Calculated properties

- Mn3Cu3Sn2 (space group P4mm): DFT (PBEsol) volume 13.9 Å³ per atom
- B2 PdIn, +2% biaxial strain in the (001) plane: PET-MAD-S 1.6 (machine-learned potential) volume 17.7 Å³ per atom
- Sr2IrO2S2 (space group Imm2): vdW-DF-C09 volume 18.2 Å³ per atom
- Mn3AlC (space group Pm-3m): DFT (PBEsol) volume 10.6 Å³ per atom
- GaAl3N4 (space group Cm): r2SCAN meta-GGA volume 10.6 Å³ per atom
- HfZrSi2O8 (space group Pm): DFT (PBE) volume 11.1 Å³ per atom
- HfSi4CGe4 (space group R3m), at 5 GPa: AM05 volume 17.7 Å³ per atom
- δ-tantalum nitride: r2SCAN meta-GGA volume 10.7 Å³ per atom [measured: TaN (P6/mmm): volume 11.28 Å³/atom (diffraction)]